beta-zirconium nitride chloride, at 3 GPa
functional: PBE+D3(BJ)
remark: without LO-TO splitting
top optical phonon: 612 cm-1
lab value: ZrNCl (R-3m) at ambient pressure: highest zone-centre phonon 605 cm⁻¹ (Raman scattering)

wurtzite cadmium oxide (P6_3mc, hexagonal)
functional: DFT-r2SCAN
remark: without LO-TO splitting
top optical phonon: 440 cm-1
lab value: CdO (rocksalt, Fm-3m): highest zone-centre phonon 262 cm⁻¹ (infrared measurements)

monoclinic ordered Ta0.5Nb2.5Mo3Al2 (C2, monoclinic)
functional: SevenNet-l3i5 (machine-learned potential)
remark: without LO-TO splitting
top optical phonon: 328 cm-1

cubic iridium monosilicide (Pm-3m, cubic), at 1.5 GPa
functional: DFT-r2SCAN
remark: without LO-TO splitting
top optical phonon: 188 cm-1

trigonal GeGa3SbSe7 (P3m1, trigonal)
functional: rVV10
remark: without LO-TO splitting
top optical phonon: 216 cm-1

rhombohedral TaNb3C3 (R3m, rhombohedral)
functional: DFT-PBE
remark: without LO-TO splitting
top optical phonon: 667 cm-1

cubic Ti3AlN (Pm-3m, cubic), -1.5% [110] uniaxial strain
functional: MACE-MPA-0+D3(BJ) (machine-learned potential)
remark: without LO-TO splitting
top optical phonon: 551 cm-1

TiO2-II (Pbcn)
functional: rigid-ion Morse (force field)
remark: without LO-TO splitting
top optical phonon: 853 cm-1
lab value: TiO2 (rutile, P42/mnm): highest zone-centre phonon 826 cm⁻¹ (Raman-active B2g mode)

rhombohedral ordered Cd0.5Zn0.5S0.5Se0.5 (R3m, rhombohedral), (0001)-plane biaxial strain: -0.5%
functional: PET-OMat-S (machine-learned potential)
remark: without LO-TO splitting
top optical phonon: 262 cm-1

rhombohedral ordered Hg0.5Cd0.5Se0.5Te0.5 (R3m, rhombohedral)
functional: DFT (LDA)
remark: without LO-TO splitting
top optical phonon: 169 cm-1

orthorhombic MgHg2O3 (Cmc2_1, orthorhombic)
functional: MACE-MPA-0 (machine-learned potential)
remark: without LO-TO splitting
top optical phonon: 510 cm-1

vacancy-ordered double perovskite cesium hexachlorostannate, +2% biaxial (001) strain at constant perpendicular cell length
functional: PET-OMAD-S+D3(BJ) (machine-learned potential)
remark: without LO-TO splitting
top optical phonon: 299 cm-1
lab value: unstrained Cs2SnCl6 (vacancy-ordered double perovskite, Fm-3m): highest zone-centre phonon 308 cm⁻¹ (powder, Raman spectroscopy)

MoSSe, isolated sheet
functional: DFT (LDA)
remark: without LO-TO splitting
top optical phonon: 446 cm-1

TaFe3 (Fm-3m)
functional: DFT-PBE
remark: without LO-TO splitting
top optical phonon: 241 cm-1

rhombohedral Ru2CoPdSi8 (R3m, rhombohedral)
functional: PET-OMat-S (machine-learned potential)
remark: without LO-TO splitting
top optical phonon: 359 cm-1

orthorhombic KLaZr2O6 (Amm2, orthorhombic)
functional: SevenNet-l3i5 (machine-learned potential)
remark: without LO-TO splitting
top optical phonon: 723 cm-1